DFT results

We ran PET-OMat-S (machine-learned potential) on RuCoSb2 in P21/m, monoclinic and found that its mean atomic volume is 17.9 A^3/atom.

We ran HSE on Ga2Se2Te in I41md, tetragonal and found that its mean atomic volume is 29.4 A^3/atom. As measured, it has a volume of 28.26 Å³/atom (diffraction).